Simulation summary

hexagonal tantalum carbide (space group P6$_{3}$/mmc, no. 194) by optB86b-vdW => calculated band gap 0.00 eV
Al2B3N4Sb (space group Cm), on the lattice of Al2B3N4As by PBEsol => calculated band gap 0.00 eV
Mn2PCl (space group Cm) by HSE06 => calculated band gap 0.00 eV
orthorhombic Sn$_{2}$GeSiO$_{8}$ (space group Pmmm, no. 47) by HSE06@PBE => calculated band gap 2.90 eV
monoclinic ordered Sn$_{0.75}$Si$_{0.25}$O$_{2}$ (space group C2/m, no. 12) by HSE06 => calculated band gap 2.82 eV
tetragonal KLaZr$_{2}$O$_{6}$ (space group P4/mmm, no. 123) by PBE0@PBE => calculated band gap 5.61 eV
monoclinic TaSbSe$_{5}$ (space group Pm, no. 6) by WC => calculated band gap 0.00 eV
tetragonal Zn$_{2}$CdPbO$_{4}$ (space group P4mm, no. 99) by HSE06 (remark: doubtful: the step to a band edge, which was taken from another method's bands, may not hold here) => calculated band gap 0.94 eV
tetragonal ordered Hf$_{0.5}$Ti$_{0.5}$O$_{2}$ (space group I4$_{1}$md, no. 109), (001) in-plane biaxial strain of +1.5% by PBEsol => calculated band gap 2.40 eV; vs observed: Hf0.5Ti0.5O2 (orthorhombic, Pbcn): optical gap = 3.42 eV (film, annealed, indirect allowed transition, XPS Hf:Ti 0.38:0.62, optical absorption)
rhombohedral Zr$_{2}$Rh$_{2}$BiSb (space group R3m, no. 160), uniaxial strain ε = +1.5% along [0001] by HSE06@PBE => calculated band gap 1.14 eV
tetragonal zirconium dioxide (space group P4$_{2}$/nmc, no. 137), (001) in-plane biaxial strain of +1.2% by PBE => calculated band gap 3.80 eV; vs observed: unstrained ZrO2 (tetragonal, P42/nmc): band gap = 5.8 eV
rocksalt lead telluride, (110) in-plane biaxial strain of -1% by GW (G₀W₀@PBE) => calculated band gap 1.05 eV; vs observed: unstrained PbTe (Fm-3m): band gap = 0.3 eV (298 K)
trigonal Li$_{2}$TaOF$_{5}$ (space group P3$_{1}$, no. 144) by PBE => calculated band gap 4.74 eV
trigonal ordered Cd$_{0.5}$Zn$_{0.5}$Te (space group P3m1, no. 156), (0001) in-plane biaxial strain of -0.8% by HSE06@PBE => calculated band gap 1.64 eV
zirconium molybdate, free-standing 2D crystal, in-plane ε$_{xx}$ = ε$_{yy}$ = +0.5% by r2SCAN => calculated band gap 3.69 eV
tetragonal zirconium silicate (space group I$\bar{4}$m2, no. 119) by HSE06 => calculated band gap 5.02 eV; vs observed: ZrSiO4 (amorphous): band gap = 6.0 eV
Hf2CN (space group C2/m), -2% uniaxial strain along [100] by PBEsol => calculated band gap 0.00 eV
CdIn2O4 (space group Imma), +1.5% biaxial strain in the (001) plane by PBE (remark: doubtful: the gap is so narrow that the bands may be crossed or inverted) => calculated band gap 0.08 eV
Ba2LaFe3O9 (space group P-3m1), +2% uniaxial strain along [11-20] by LDA => calculated band gap 0.00 eV
orthorhombic copper silver selenide (space group Cmcm, no. 63), applied [001]–[100] shear of +5.4% by PBEsol0 => calculated band gap 1.27 eV
trigonal CoPt$_{2}$Ni$_{2}$Si$_{4}$ (space group P3m1, no. 156), uniaxial strain ε = +0.5% along [0001] by LDA => calculated band gap 0.00 eV
orthorhombic Au$_{2}$AgInSn$_{4}$ (space group Pmn2$_{1}$, no. 31), at p = 0.5 GPa by PBEsol => calculated band gap 0.00 eV
monoclinic H$_{2}$YGaO$_{4}$ (space group Pm, no. 6), (001) in-plane biaxial strain of -3% by GW (G₀W₀@PBE) => calculated band gap 5.24 eV
rhombohedral Tl$_{3}$AsS$_{3}$ (space group R3m, no. 160), applied [0001]–[11$\bar{2}$0] shear of +6.75% by GW (G₀W₀@PBE) => calculated band gap 1.27 eV
monoclinic Pb$_{3}$ZrHf$_{2}$O$_{9}$ (space group Pm, no. 6) by HSE06 => calculated band gap 3.70 eV
tetragonal IrAgNiAl$_{9}$ (space group P4mm, no. 99) by PBE => calculated band gap 0.00 eV
orthorhombic strontium hydride by PBEsol+D3(BJ) => calculated band gap 2.87 eV
trigonal ordered Sn$_{0.25}$Si$_{0.75}$ (space group P3m1, no. 156) by HSE06 => calculated band gap 0.58 eV
rocksalt lithium chloride, (001) in-plane biaxial strain of +2%, no out-of-plane cell relaxation by GW (G₀W₀@LDA) => calculated band gap 8.94 eV; vs observed: unstrained LiCl (Fm-3m): band gap = 9.4 eV
monoclinic CrPtS$_{4}$ (space group P2/m, no. 10), (100) in-plane biaxial strain of +3% by rVV10 => calculated band gap 0.00 eV
rhombohedral InAlO$_{3}$ (space group R3c, no. 161), (0001) in-plane biaxial strain of +1% by HSE06@PBE => calculated band gap 3.93 eV
trigonal ScCu$_{2}$GaO$_{4}$ (space group P312, no. 149) by LDA => calculated band gap 1.72 eV